Relaxed structures from a DFT study of vanadium (V, which isn't a vacancy) on B's site in BAs (F-43m)

They can include metastable forms and reference structures, such as a clean host or a free molecule. Learned potentials proposed many of the starting structures, and made any amorphous part.

A periodic cell (As64B63V, charge +1, atomic moments summing to 0.9 μB), relaxed in r2SCAN:
128
Lattice="-9.5689 0 9.5689 0 9.5689 9.5689 -9.5689 9.5689 0" pbc="T T T"
B -4.785 4.786 0.001
B -2.397 0.002 2.398
B -2.392 4.778 2.385
B -9.565 7.172 2.402
B -4.787 7.174 2.386
As -3.588 3.584 3.582
As -5.985 5.981 3.581
As -8.366 8.38 3.59
As -10.758 10.768 3.586
B -4.785 0.003 4.785
B -2.396 2.383 4.775
B -9.567 4.786 4.782
B -4.795 4.775 4.771
B -0.005 4.779 4.78
B -11.961 7.178 4.785
B -7.184 7.172 4.778
B -2.417 7.155 4.753
B -9.571 9.566 4.783
B -4.791 9.565 4.778
B -7.178 11.961 4.784
As -5.983 3.586 5.978
As -8.373 5.98 5.981
As -3.6 5.969 5.964
As -10.765 8.372 5.982
As -5.996 8.373 5.966
As -13.156 10.765 5.98
As -8.375 10.762 5.978
As -10.764 13.14 5.965
B -2.418 4.752 7.144
B -4.816 7.152 7.144
B -7.166 0.006 7.169
B -9.563 2.409 7.164
B -4.789 2.387 7.171
B -11.961 4.785 7.176
B -7.181 4.779 7.173
B -14.353 7.178 7.177
B -9.57 7.174 7.175
B -11.963 9.567 7.174
B -7.181 9.566 7.175
B -9.572 11.956 7.175
B -4.79 11.968 7.188
B -7.17 14.35 7.19
As -8.366 3.587 8.379
As -10.765 5.981 8.372
As -5.992 5.969 8.373
As -13.156 8.372 8.372
As -8.375 8.37 8.37
As -3.701 8.355 8.373
V -1.137 8.413 8.436
As -15.547 10.771 8.378
As -10.766 10.759 8.37
As -5.994 10.769 8.371
As -13.168 13.143 8.372
As -8.369 13.144 8.37
As -10.782 15.441 8.36
B -11.968 2.405 9.569
B -9.57 4.782 9.566
B -4.784 4.783 9.562
B -2.45 7.14 9.576
B -16.732 7.175 9.57
B -11.962 7.174 9.567
B -7.179 7.175 9.567
B -14.353 9.568 9.565
B -9.569 9.566 9.567
B -4.806 9.586 9.586
B -16.747 11.956 9.579
B -11.961 11.957 9.564
B -7.178 11.961 9.574
B -9.553 14.337 9.58
As -10.757 3.586 10.769
As -13.156 5.98 10.764
As -8.374 5.977 10.762
As -15.544 8.38 10.772
As -10.765 8.37 10.761
As -5.991 8.371 10.77
As -17.943 10.746 10.757
As -13.157 10.762 10.761
As -8.374 10.762 10.763
As -3.584 10.769 10.764
As -10.765 13.146 10.766
As -15.549 13.156 10.766
As -5.981 13.158 10.764
As -13.175 15.526 10.793
As -8.371 15.557 10.762
As -10.728 17.973 10.826
B -7.175 4.785 11.96
B -9.568 7.175 11.956
B -4.784 7.191 11.968
B -16.743 9.58 11.962
B -11.96 9.566 11.956
B -7.175 9.574 11.961
B -19.125 11.952 11.953
B -14.351 11.96 11.957
B -9.562 11.963 11.958
B -4.786 11.96 11.958
B -11.944 14.35 11.968
B -7.18 14.353 11.956
As -10.762 5.969 13.144
As -13.168 8.374 13.144
As -8.364 8.37 13.144
As -10.764 10.77 13.143
As -15.55 10.77 13.155
As -5.979 10.765 13.157
As -17.939 13.153 13.151
As -13.159 13.155 13.158
As -8.372 13.159 13.155
As -15.549 15.548 13.159
As -10.762 15.55 13.166
As -13.158 17.946 13.167
B -9.545 9.59 14.325
B -7.176 11.962 14.348
B -7.173 7.188 14.356
B -11.95 11.963 14.351
B -14.35 14.356 14.355
As -10.76 8.367 15.434
As -13.184 10.782 15.53
As -8.369 10.77 15.55
As -15.549 13.158 15.546
As -10.763 13.167 15.545
As -17.921 15.524 15.537
As -15.542 17.945 15.548
As -13.156 15.552 15.551
B -9.559 7.15 16.691
B -11.99 9.611 16.714
As -10.748 10.835 17.95
As -13.159 13.165 17.944
As -15.541 15.549 17.944
As -17.875 17.982 17.98

A periodic cell (As27B26V, atomic moments summing to 1.6 μB), relaxed in r2SCAN with forces of up to 0.13 eV/Å left:
54
Lattice="-7.1767 0 7.1767 0 7.1767 7.1767 -7.1767 7.1767 0" pbc="T T T"
V -1.086 1.039 1.119
B -4.787 2.4 2.388
As -3.579 3.584 3.57
As -5.966 5.969 3.57
As -8.375 8.344 3.66
B -2.394 2.399 4.785
B -4.779 4.773 4.782
B -7.146 7.153 4.788
As -5.966 3.562 5.962
As -8.361 5.97 5.964
As -3.57 5.967 5.961
As -10.755 8.351 5.955
As -5.966 8.364 5.965
As -8.348 10.756 5.955
B -7.14 4.791 7.146
B -9.556 7.167 7.166
B -4.778 7.156 7.152
B -11.929 9.556 7.156
B -7.168 9.556 7.167
B -9.562 11.929 7.158
As -8.36 3.659 8.336
As -10.765 5.97 8.343
As -5.969 10.765 8.339
As -5.964 5.972 8.356
As -13.056 8.37 8.386
As -8.36 8.359 8.357
As -3.647 8.364 8.357
As -10.749 10.741 8.355
As -8.349 13.051 8.351
B -11.954 11.935 9.541
B -9.571 4.79 9.561
B -11.929 7.167 9.582
B -7.165 7.165 9.559
B -14.293 9.612 9.573
B -9.554 9.55 9.562
B -7.168 11.933 9.579
B -9.616 14.316 9.601
As -8.356 5.961 10.75
As -5.963 8.355 10.748
As -10.744 8.354 10.756
As -8.357 10.734 10.755
As -13.149 10.773 10.776
As -10.788 13.105 10.771
B -9.561 7.162 11.934
B -7.163 9.548 11.943
B -11.947 9.55 11.947
B -9.545 11.938 11.952
B -14.314 11.968 11.962
B -11.959 14.325 11.955
As -8.348 8.328 13.067
As -10.781 10.776 13.138
As -13.2 13.2 13.181
B -9.562 9.589 14.264
B -11.969 11.973 14.304

A periodic cell (As27B26V, charge +2), relaxed in HSE06 with forces of up to 0.16 eV/Å left:
54
Lattice="-7.1767 0 7.1767 0 7.1767 7.1767 -7.1767 7.1767 0" pbc="T T T"
B -4.786 2.396 2.402
B -7.155 4.796 2.414
B -2.411 4.771 2.374
B -9.561 7.204 2.414
B -4.761 7.175 2.418
B -7.176 9.598 2.423
As -3.59 3.59 3.585
As -5.969 6.001 3.604
As -8.354 8.386 3.604
B -7.163 2.41 4.794
B -2.411 2.38 4.771
B -9.558 4.797 4.8
B -4.798 4.771 4.772
B -11.948 7.193 4.793
B -7.165 7.19 4.805
B -4.762 9.588 4.826
As -5.978 3.603 5.992
As -8.361 5.993 5.988
As -3.683 5.985 5.987
As -10.756 8.374 5.99
As -5.968 8.386 5.992
As -8.371 10.665 5.982
V -1.117 6.052 6.064
B -9.561 2.406 7.197
B -4.774 2.404 7.165
B -11.951 4.793 7.192
B -7.168 4.802 7.188
B -2.404 4.782 7.16
B -9.555 7.186 7.187
B -4.785 7.21 7.217
B -7.147 9.57 7.215
As -8.353 3.603 8.378
As -10.756 5.999 8.373
As -5.97 5.994 8.377
As -8.362 8.382 8.376
As -3.571 8.391 8.387
As -10.763 10.765 8.423
As -5.968 10.786 8.385
As -13.109 8.43 8.459
As -8.319 13.216 8.461
B -4.769 4.826 9.586
B -7.15 7.204 9.564
B -9.528 9.584 9.588
As -8.363 5.986 10.658
As -10.755 8.417 10.777
As -5.973 8.383 10.782
As -13.111 10.771 10.776
As -8.354 10.789 10.785
As -10.744 13.176 10.784
B -7.188 4.782 11.922
B -9.566 7.158 11.936
As -8.318 8.444 13.215
As -10.74 10.788 13.182
As -13.098 13.204 13.206

A periodic cell (As27B26V, charge +2, net moment 2 μB), relaxed in HSE06 with forces of up to 0.14 eV/Å left:
54
Lattice="-7.1767 0 7.1767 0 7.1767 7.1767 -7.1767 7.1767 0" pbc="T T T"
B -2.408 0.017 2.423
B -4.776 2.405 2.4
B -0.011 2.393 2.385
B -7.164 4.77 2.424
B -4.791 7.163 2.379
As -3.58 3.6 3.587
As -5.978 5.992 3.599
As -8.362 8.376 3.598
B -7.156 2.425 4.787
B -2.391 2.399 4.772
B -9.563 4.792 4.795
B -4.778 4.791 4.772
B -11.931 7.199 4.786
B -7.168 7.187 4.798
B -4.771 9.581 4.813
As -5.971 3.619 5.979
As -8.366 5.989 5.985
As -3.658 5.994 6.003
As -10.739 8.38 5.977
As -5.973 8.382 5.991
As -8.363 10.694 5.996
V -1.074 6.095 6.124
B -4.795 2.383 7.132
B -9.569 2.421 7.193
B -11.935 4.786 7.191
B -7.165 4.805 7.184
B -9.552 7.189 7.184
B -4.784 7.212 7.214
B -7.145 9.572 7.212
B -9.618 11.917 7.192
As -8.361 3.611 8.375
As -10.746 5.992 8.373
As -5.971 5.993 8.38
As -13.106 8.43 8.428
As -8.363 8.382 8.38
As -3.57 8.392 8.384
As -10.781 10.747 8.435
As -5.966 10.787 8.383
As -8.387 13.146 8.519
B -9.566 4.79 9.571
B -4.783 4.812 9.589
B -7.138 7.217 9.569
B -9.543 9.569 9.589
As -8.346 6.001 10.695
As -10.774 8.402 10.77
As -5.961 8.395 10.785
As -13.129 10.754 10.769
As -8.358 10.772 10.792
As -10.761 13.172 10.79
B -9.57 7.228 11.94
B -14.301 11.957 11.935
As -8.341 8.491 13.188
As -10.749 10.781 13.179
As -13.044 13.185 13.182

A periodic cell (As27B26V, charge -1, net moment 3 μB), relaxed in HSE06:
54
Lattice="-7.1767 0 7.1767 0 7.1767 7.1767 -7.1767 7.1767 0" pbc="T T T"
V -1.038 1.062 1.058
As -3.565 3.593 3.55
As -5.959 5.985 3.547
As -8.34 8.367 3.629
B -2.378 2.405 4.77
B -9.553 4.79 4.767
B -4.764 4.79 4.762
B -7.137 7.165 4.778
As -5.955 3.578 5.948
As -3.554 5.981 5.948
As -10.751 8.372 5.947
As -8.346 10.779 5.948
As -8.351 5.984 5.955
As -5.956 8.38 5.956
B -7.135 4.796 7.142
B -4.769 7.164 7.142
B -9.548 7.186 7.157
B -11.915 9.586 7.158
B -7.159 9.576 7.158
B -9.561 11.941 7.16
As -8.346 3.65 8.329
As -10.759 5.988 8.333
As -5.956 5.984 8.346
As -8.352 8.379 8.348
As -3.622 8.374 8.33
As -10.745 10.771 8.345
As -5.962 10.787 8.334
As -13.04 8.414 8.376
As -8.394 13.065 8.381
B -9.554 4.803 9.543
B -7.156 7.183 9.549
B -4.776 9.582 9.545
B -4.765 4.791 9.557
B -11.92 7.193 9.565
B -14.259 9.626 9.598
B -9.548 9.575 9.554
B -7.168 11.946 9.564
B -9.602 14.289 9.602
As -8.346 5.98 10.742
As -10.741 8.375 10.746
As -5.953 8.374 10.742
As -8.347 10.768 10.746
As -13.14 10.814 10.781
As -10.789 13.168 10.783
B -9.555 7.188 11.919
B -11.94 9.58 11.944
B -7.162 9.579 11.919
B -14.306 11.998 11.972
B -11.972 14.333 11.972
As -8.352 8.377 13.039
As -10.781 10.808 13.135
As -13.232 13.258 13.21
B -9.582 9.611 14.237
B -11.979 12.006 14.295

A periodic cell (As27B26V, charge +1, net moment 1 μB), relaxed in HSE06 with forces of up to 0.18 eV/Å left:
54
Lattice="-7.1767 0 7.1767 0 7.1767 7.1767 -7.1767 7.1767 0" pbc="T T T"
B -4.778 2.404 2.398
B -7.171 4.781 2.419
B -9.577 7.188 2.42
As -3.58 3.6 3.585
As -5.977 5.998 3.585
As -8.358 8.38 3.585
B -7.16 2.418 4.797
B -2.395 2.387 4.771
B -9.562 4.794 4.801
B -4.794 4.785 4.77
B -11.938 7.198 4.795
B -7.17 7.186 4.796
B -4.772 9.581 4.812
As -5.969 3.604 5.986
As -8.363 5.992 5.986
As -3.67 5.983 5.991
As -10.753 8.385 5.985
As -5.973 8.381 5.987
As -8.373 10.686 5.989
V -1.126 6.053 6.094
B -9.566 2.417 7.189
B -4.779 2.4 7.174
B -11.94 4.789 7.187
B -7.166 4.799 7.187
B -9.557 7.189 7.187
B -4.785 7.207 7.212
B -7.151 9.571 7.21
B -9.614 11.921 7.194
As -8.356 3.6 8.378
As -10.757 5.998 8.375
As -5.971 5.992 8.38
As -13.149 8.389 8.381
As -8.364 8.383 8.38
As -3.569 8.389 8.382
As -10.779 10.752 8.418
As -5.97 10.789 8.38
As -8.362 13.175 8.468
B -9.569 4.787 9.562
B -11.961 7.184 9.568
B -7.142 7.213 9.572
B -14.344 9.574 9.571
B -9.546 9.574 9.593
B -11.957 11.985 9.592
As -8.351 5.998 10.685
As -10.776 8.392 10.763
As -5.963 8.394 10.784
As -13.138 10.751 10.761
As -8.36 10.773 10.787
As -10.761 13.172 10.787
B -9.564 7.226 11.938
B -14.291 11.966 11.935
As -8.328 8.46 13.206
As -10.752 10.78 13.174
As -13.074 13.197 13.193

A periodic cell (As27B26V, charge -2), relaxed in HSE06 with forces of up to 0.15 eV/Å left:
54
Lattice="-7.1767 0 7.1767 0 7.1767 7.1767 -7.1767 7.1767 0" pbc="T T T"
B -4.772 2.408 2.397
B -7.192 4.803 2.398
B -9.557 7.16 2.399
As -3.573 3.607 3.587
As -5.972 5.994 3.576
As -8.362 8.383 3.574
B -7.173 2.4 4.82
B -9.559 4.796 4.802
B -4.8 4.786 4.785
B -11.948 7.183 4.815
B -7.167 7.19 4.794
B -9.569 9.558 4.784
As -5.958 3.586 5.992
As -8.36 5.995 5.991
As -3.679 5.968 6
V -1.164 6.014 6
As -10.766 8.399 5.991
As -5.965 8.388 5.991
As -8.394 10.677 6.002
B -9.549 2.402 7.159
B -11.951 4.812 7.163
B -7.161 4.796 7.193
B -9.557 7.196 7.193
B -4.786 7.197 7.203
B -11.951 9.581 7.226
B -7.153 9.571 7.199
B -9.605 11.922 7.194
As -13.19 8.342 8.335
As -8.361 3.585 8.377
As -10.769 5.999 8.379
As -5.962 5.996 8.39
As -8.353 8.394 8.388
As -3.559 8.381 8.37
As -10.762 10.773 8.421
As -5.973 10.799 8.369
As -8.297 13.233 8.377
B -9.563 4.794 9.554
B -11.953 7.215 9.583
B -7.139 7.213 9.572
B -14.318 9.578 9.58
B -9.547 9.577 9.614
B -11.957 11.981 9.618
As -8.347 6.009 10.654
As -10.74 8.359 10.797
As -5.96 8.394 10.79
As -13.18 10.787 10.796
As -8.341 10.775 10.789
As -10.756 13.189 10.789
B -7.144 4.847 11.976
B -9.523 7.186 11.97
B -11.945 9.589 11.981
As -10.754 10.78 13.18
As -8.243 8.417 13.27
As -13.106 13.278 13.253

A periodic cell (As27B26V, charge -2, net moment 2 μB), relaxed in HSE06 with forces of up to 0.11 eV/Å left:
54
Lattice="-7.1767 0 7.1767 0 7.1767 7.1767 -7.1767 7.1767 0" pbc="T T T"
B -4.766 2.415 2.405
B -7.187 4.802 2.409
B -9.557 7.166 2.408
As -3.563 3.617 3.595
As -5.97 6.003 3.578
As -8.352 8.383 3.576
B -7.169 2.421 4.801
B -9.556 4.798 4.805
B -4.785 4.802 4.79
B -11.933 7.187 4.803
B -7.165 7.19 4.798
B -9.554 9.572 4.789
As -5.957 3.593 5.992
As -8.357 5.997 5.994
As -3.654 5.981 6.023
V -1.147 6.031 6.016
As -10.758 8.398 5.992
As -5.967 8.387 5.997
As -8.374 10.707 6.021
B -9.551 2.414 7.171
B -11.942 4.812 7.175
B -7.159 4.797 7.193
B -9.555 7.196 7.194
B -4.779 7.2 7.215
B -11.969 9.56 7.226
B -7.152 9.579 7.213
B -9.637 11.901 7.274
As -13.205 8.317 8.316
As -8.353 3.588 8.381
As -10.764 6.003 8.384
As -5.962 5.997 8.389
As -8.353 8.392 8.388
As -3.557 8.389 8.38
As -10.799 10.732 8.409
As -5.966 10.803 8.379
As -8.393 13.138 8.398
B -9.552 4.803 9.556
B -11.959 7.224 9.577
B -7.136 7.215 9.57
B -14.308 9.566 9.571
B -9.556 9.571 9.607
B -11.96 11.972 9.608
As -8.338 6.013 10.667
As -10.757 8.366 10.784
As -5.955 8.399 10.787
As -13.166 10.77 10.78
As -8.349 10.778 10.783
As -10.755 13.181 10.783
B -9.526 7.247 11.946
B -14.273 12.009 11.939
B -11.948 9.584 11.985
As -8.311 8.446 13.198
As -10.756 10.78 13.179
As -13.089 13.227 13.205

A periodic cell (As27B26V), relaxed in HSE06 with forces of up to 0.20 eV/Å left:
54
Lattice="-7.1767 0 7.1767 0 7.1767 7.1767 -7.1767 7.1767 0" pbc="T T T"
B -4.777 2.405 2.398
B -7.183 4.797 2.402
B -9.564 7.174 2.403
As -3.575 3.606 3.581
As -5.977 6.006 3.57
As -8.35 8.378 3.571
B -7.164 2.408 4.818
B -2.39 2.381 4.764
B -9.557 4.798 4.806
B -4.801 4.79 4.764
B -11.944 7.193 4.816
B -7.165 7.191 4.793
B -4.766 9.588 4.821
As -5.958 3.6 5.99
As -8.357 5.998 5.988
As -3.677 5.957 6.007
V -1.168 6.008 6.018
As -10.753 8.396 5.989
As -5.97 8.385 5.992
As -8.4 10.682 6.004
B -9.547 2.405 7.182
B -11.95 4.812 7.182
B -7.159 4.801 7.188
B -9.552 7.196 7.189
B -4.78 7.199 7.211
B -11.943 9.586 7.199
B -7.157 9.579 7.208
B -9.628 11.913 7.198
As -13.165 8.362 8.33
As -8.35 3.595 8.377
As -10.758 6.003 8.377
As -5.964 5.993 8.387
As -8.359 8.389 8.387
As -3.562 8.388 8.377
As -10.775 10.753 8.433
As -5.969 10.797 8.376
As -8.349 13.188 8.391
B -9.561 4.793 9.548
B -11.951 7.207 9.571
B -7.137 7.215 9.571
B -14.321 9.577 9.569
B -9.541 9.575 9.612
B -11.956 11.987 9.612
As -8.348 6 10.656
As -10.761 8.384 10.79
As -5.958 8.397 10.794
As -13.148 10.764 10.787
As -8.35 10.777 10.795
As -10.757 13.179 10.795
B -7.153 4.839 11.944
B -9.52 7.185 11.949
As -10.747 10.786 13.184
As -8.253 8.421 13.283
As -13.107 13.281 13.278

A periodic cell (As27B26V, net moment 2 μB), relaxed in HSE06 with forces of up to 0.13 eV/Å left:
54
Lattice="-7.1767 0 7.1767 0 7.1767 7.1767 -7.1767 7.1767 0" pbc="T T T"
B -4.772 2.408 2.41
B -7.172 4.784 2.428
B -9.573 7.185 2.429
As -3.57 3.609 3.595
As -5.97 6.001 3.591
As -8.354 8.386 3.591
B -7.168 2.423 4.799
B -9.56 4.796 4.804
B -4.789 4.79 4.785
B -11.932 7.188 4.798
B -7.164 7.191 4.802
B -9.564 9.567 4.785
As -5.968 3.602 5.991
As -8.361 5.995 5.99
As -3.655 6.007 5.989
As -10.753 8.386 5.991
As -5.967 8.387 5.993
As -8.345 10.7 5.987
V -1.112 6.07 6.109
B -9.567 2.42 7.182
B -11.936 4.789 7.182
B -7.164 4.802 7.192
B -9.553 7.19 7.192
B -4.782 7.21 7.214
B -11.966 9.566 7.185
B -7.145 9.572 7.213
B -9.601 11.927 7.227
As -8.355 3.595 8.377
As -10.76 5.998 8.377
As -5.967 5.997 8.383
As -13.165 8.369 8.367
As -8.358 8.386 8.383
As -3.566 8.392 8.387
As -10.776 10.755 8.403
As -5.965 10.791 8.385
As -8.357 13.179 8.477
B -9.563 4.792 9.563
B -11.964 7.196 9.567
B -7.145 7.209 9.578
B -14.333 9.569 9.567
B -9.55 9.578 9.589
B -11.953 11.98 9.588
As -8.353 5.998 10.701
As -10.773 8.389 10.756
As -5.963 8.392 10.79
As -13.143 10.754 10.754
As -8.357 10.776 10.786
As -10.758 13.175 10.785
B -9.582 7.247 11.932
B -14.273 11.948 11.933
B -11.948 9.583 11.982
As -8.347 8.462 13.185
As -10.754 10.779 13.177
As -13.072 13.18 13.177

A periodic cell (As27B26V, charge -1, net moment 1 μB), relaxed in HSE06 with forces of up to 0.14 eV/Å left:
54
Lattice="-7.1767 0 7.1767 0 7.1767 7.1767 -7.1767 7.1767 0" pbc="T T T"
B -4.773 2.408 2.403
B -7.187 4.799 2.405
B -9.562 7.167 2.406
As -3.571 3.611 3.588
As -5.973 6.002 3.575
As -8.355 8.382 3.575
B -7.172 2.41 4.813
B -9.559 4.796 4.804
B -4.795 4.796 4.778
B -11.943 7.184 4.811
B -7.166 7.191 4.795
B -9.561 9.564 4.778
As -5.959 3.597 5.988
As -8.36 5.996 5.988
As -3.669 5.971 6.012
V -1.16 6.025 6.021
As -10.757 8.396 5.987
As -5.968 8.386 5.993
As -8.381 10.693 6.008
B -9.551 2.408 7.173
B -11.949 4.809 7.174
B -7.16 4.8 7.191
B -9.554 7.196 7.191
B -4.782 7.201 7.212
B -11.956 9.575 7.205
B -7.152 9.576 7.209
B -9.621 11.914 7.215
As -13.181 8.353 8.333
As -8.357 3.592 8.376
As -10.763 6.001 8.376
As -5.963 5.995 8.389
As -8.355 8.391 8.387
As -3.56 8.387 8.378
As -10.777 10.751 8.419
As -5.969 10.799 8.378
As -8.34 13.195 8.392
B -9.561 4.796 9.549
B -11.954 7.211 9.574
B -7.138 7.213 9.571
B -14.322 9.576 9.571
B -9.548 9.574 9.61
B -11.957 11.978 9.61
As -8.347 6.001 10.656
As -10.752 8.371 10.79
As -5.96 8.395 10.793
As -13.161 10.769 10.785
As -8.349 10.778 10.789
As -10.757 13.18 10.788
B -7.143 4.833 11.943
B -9.522 7.192 11.949
B -11.943 9.586 11.989
As -10.752 10.782 13.182
As -8.257 8.43 13.272
As -13.104 13.263 13.256

A periodic cell (As27B26V, charge -1, net moment 3 μB), relaxed in HSE06 with forces of up to 0.10 eV/Å left:
54
Lattice="-7.1767 0 7.1767 0 7.1767 7.1767 -7.1767 7.1767 0" pbc="T T T"
B -4.767 2.412 2.414
B -7.173 4.789 2.426
B -9.569 7.182 2.428
As -3.562 3.616 3.599
As -5.968 6.01 3.58
As -8.345 8.385 3.579
B -7.165 2.428 4.8
B -9.557 4.798 4.808
B -4.787 4.798 4.788
B -11.928 7.191 4.802
B -7.164 7.19 4.801
B -9.556 9.567 4.788
As -5.96 3.596 5.997
As -8.357 5.997 5.994
As -3.647 6.007 5.996
As -10.756 8.395 5.997
As -5.966 8.388 5.993
As -8.346 10.707 5.994
V -1.099 6.082 6.102
B -9.562 2.422 7.182
B -11.934 4.796 7.184
B -7.161 4.799 7.193
B -9.554 7.193 7.194
B -4.78 7.21 7.216
B -11.971 9.559 7.221
B -7.144 9.575 7.215
B -9.616 11.915 7.27
As -13.215 8.312 8.3
As -8.349 3.59 8.381
As -10.763 6.005 8.383
As -5.965 5.997 8.387
As -8.356 8.389 8.386
As -3.562 8.394 8.388
As -10.794 10.737 8.389
As -5.962 10.796 8.387
As -8.405 13.129 8.463
B -9.555 4.799 9.563
B -11.971 7.226 9.559
B -7.144 7.21 9.581
B -14.305 9.557 9.556
B -9.557 9.58 9.591
B -11.951 11.973 9.591
As -8.349 6.004 10.711
As -10.781 8.383 10.748
As -13.148 10.75 10.748
As -5.96 8.395 10.79
As -8.354 10.776 10.783
As -10.757 13.176 10.784
B -9.59 7.284 11.939
B -14.245 11.941 11.94
B -11.947 9.585 11.98
As -8.36 8.465 13.164
As -10.755 10.779 13.178
As -13.069 13.18 13.17

A periodic cell (As27B26V, charge +1, net moment 3 μB), relaxed in HSE06:
54
Lattice="-7.1767 0 7.1767 0 7.1767 7.1767 -7.1767 7.1767 0" pbc="T T T"
B -4.773 2.406 2.409
B -0.008 2.391 2.386
B -7.165 4.771 2.435
B -9.585 7.191 2.436
B -4.791 7.165 2.382
As -3.573 3.604 3.593
As -5.971 5.993 3.602
As -8.361 8.383 3.601
B -7.166 2.429 4.788
B -2.386 2.402 4.785
B -9.564 4.793 4.799
B -4.776 4.791 4.784
B -11.927 7.191 4.788
B -7.166 7.189 4.801
B -4.776 9.578 4.802
As -5.973 3.614 5.982
As -8.364 5.992 5.986
As -3.646 6.011 5.996
As -10.743 8.38 5.981
As -5.97 8.384 5.991
As -8.341 10.707 5.993
V -1.078 6.107 6.165
B -4.801 2.378 7.144
B -9.577 2.426 7.183
B -11.932 4.779 7.183
B -7.166 4.804 7.188
B -9.552 7.188 7.188
B -4.783 7.211 7.214
B -7.143 9.57 7.214
B -9.606 11.92 7.202
As -8.363 3.605 8.371
As -10.751 5.99 8.37
As -5.972 5.997 8.38
As -13.124 8.413 8.42
As -8.357 8.382 8.38
As -3.569 8.393 8.386
As -10.776 10.755 8.418
As -5.963 10.786 8.385
As -8.37 13.164 8.527
B -9.564 4.791 9.572
B -4.784 4.805 9.583
B -7.145 7.209 9.576
B -9.548 9.57 9.582
As -8.35 5.999 10.707
As -10.773 8.395 10.756
As -5.965 8.391 10.788
As -13.139 10.754 10.754
As -8.363 10.773 10.786
As -10.762 13.169 10.785
B -9.577 7.239 11.925
B -14.277 11.953 11.928
As -8.368 8.493 13.165
As -10.757 10.777 13.171
As -13.045 13.159 13.157

A periodic cell (As27B26V, charge +2), relaxed in DD-RSH-CAM with forces of up to 0.20 eV/Å left:
54
Lattice="-7.1767 0 7.1767 0 7.1767 7.1767 -7.1767 7.1767 0" pbc="T T T"
B -4.785 2.396 2.402
B -0.005 2.421 2.422
B -7.154 4.794 2.416
B -2.409 4.773 2.376
B -9.563 7.204 2.415
B -4.762 7.17 2.417
As -3.589 3.591 3.584
As -5.97 5.999 3.607
As -8.356 8.385 3.607
B -7.163 2.411 4.79
B -2.408 2.384 4.772
B -9.561 4.794 4.799
B -4.793 4.773 4.773
B -11.947 7.193 4.79
B -7.167 7.189 4.805
B -4.764 9.586 4.825
As -5.979 3.605 5.988
As -8.364 5.991 5.986
As -3.681 5.99 5.99
As -10.754 8.373 5.986
As -5.969 8.384 5.993
As -8.366 10.667 5.984
V -1.113 6.055 6.067
B -9.56 2.404 7.194
B -4.777 2.4 7.157
B -11.954 4.794 7.189
B -7.169 4.801 7.186
B -2.404 4.781 7.161
B -9.556 7.184 7.185
B -4.786 7.212 7.219
B -7.145 9.569 7.217
As -8.355 3.605 8.377
As -10.755 5.996 8.371
As -5.971 5.994 8.376
As -8.363 8.38 8.375
As -3.57 8.392 8.387
As -10.765 10.763 8.424
As -5.967 10.787 8.385
As -13.106 8.435 8.468
As -8.321 13.213 8.47
B -4.771 4.825 9.584
B -7.15 7.204 9.564
B -9.53 9.581 9.585
As -8.36 5.988 10.66
As -10.755 8.416 10.778
As -5.973 8.383 10.781
As -13.112 10.771 10.777
As -8.355 10.789 10.784
As -10.745 13.175 10.783
B -7.184 4.784 11.923
B -9.562 7.162 11.937
As -8.312 8.446 13.216
As -10.742 10.787 13.183
As -13.099 13.209 13.205

A periodic cell (As27B26V, charge +2, net moment 2 μB), relaxed in DD-RSH-CAM with forces of up to 0.14 eV/Å left:
54
Lattice="-7.1767 0 7.1767 0 7.1767 7.1767 -7.1767 7.1767 0" pbc="T T T"
B -2.41 0.021 2.428
B -4.776 2.405 2.402
B -0.012 2.387 2.377
B -7.16 4.768 2.428
B -4.797 7.161 2.371
As -3.578 3.6 3.588
As -5.976 5.991 3.601
As -8.363 8.378 3.601
B -7.158 2.429 4.785
B -2.389 2.402 4.776
B -9.564 4.792 4.794
B -4.775 4.791 4.775
B -11.927 7.199 4.786
B -7.167 7.187 4.798
B -4.772 9.582 4.809
As -5.972 3.62 5.978
As -8.366 5.99 5.984
As -3.657 6 6.003
As -10.738 8.381 5.977
As -5.972 8.382 5.99
As -8.356 10.695 5.998
V -1.068 6.105 6.133
B -4.801 2.378 7.129
B -9.572 2.425 7.191
B -11.931 4.783 7.19
B -7.165 4.805 7.184
B -9.552 7.188 7.184
B -4.784 7.215 7.215
B -7.142 9.571 7.214
B -9.618 11.915 7.201
As -8.362 3.612 8.374
As -10.744 5.989 8.373
As -5.972 5.993 8.38
As -13.12 8.417 8.414
As -8.363 8.381 8.38
As -3.569 8.394 8.385
As -10.785 10.745 8.434
As -5.963 10.786 8.384
As -8.39 13.142 8.537
B -9.564 4.791 9.574
B -4.784 4.81 9.587
B -7.137 7.218 9.57
B -9.546 9.569 9.586
As -8.345 6.003 10.699
As -10.778 8.401 10.763
As -5.962 8.394 10.788
As -13.131 10.751 10.762
As -8.36 10.772 10.791
As -10.762 13.171 10.79
B -9.578 7.235 11.933
B -14.29 11.953 11.933
As -8.345 8.5 13.186
As -10.749 10.782 13.179
As -13.035 13.182 13.181

A periodic cell (As27B26V, charge -1, net moment 3 μB), relaxed in DD-RSH-CAM:
54
Lattice="-7.1767 0 7.1767 0 7.1767 7.1767 -7.1767 7.1767 0" pbc="T T T"
V -1.033 1.057 1.054
B -4.775 2.407 2.367
As -3.565 3.594 3.549
As -5.958 5.985 3.546
As -8.338 8.366 3.63
B -2.378 2.405 4.769
B -9.553 4.791 4.769
B -4.764 4.79 4.762
B -7.135 7.163 4.779
As -5.954 3.577 5.947
As -3.553 5.98 5.947
As -10.75 8.374 5.947
As -8.347 10.779 5.948
As -8.352 5.984 5.956
As -5.956 8.38 5.956
B -7.134 4.796 7.141
B -4.769 7.163 7.141
B -9.548 7.186 7.158
B -11.911 9.588 7.159
B -7.16 9.576 7.158
B -9.564 11.937 7.161
As -8.346 3.649 8.328
As -10.759 5.989 8.333
As -5.956 5.984 8.347
As -8.353 8.38 8.348
As -3.622 8.374 8.329
As -10.746 10.771 8.346
As -5.962 10.787 8.334
As -13.031 8.41 8.371
As -8.391 13.056 8.377
B -9.555 4.802 9.542
B -7.156 7.183 9.549
B -11.917 7.193 9.567
B -14.255 9.627 9.601
B -9.548 9.576 9.556
B -7.168 11.943 9.567
B -11.942 11.968 9.559
B -9.603 14.285 9.605
As -8.348 5.98 10.741
As -10.741 8.375 10.747
As -5.953 8.375 10.741
As -8.348 10.768 10.747
As -13.142 10.817 10.785
As -10.793 13.169 10.787
B -9.557 7.188 11.916
B -11.941 9.581 11.945
B -7.162 9.581 11.917
B -14.308 12.001 11.975
B -11.975 14.336 11.976
As -8.345 8.37 13.031
As -10.784 10.811 13.135
As -13.242 13.269 13.218
B -9.582 9.611 14.23
B -11.983 12.01 14.295
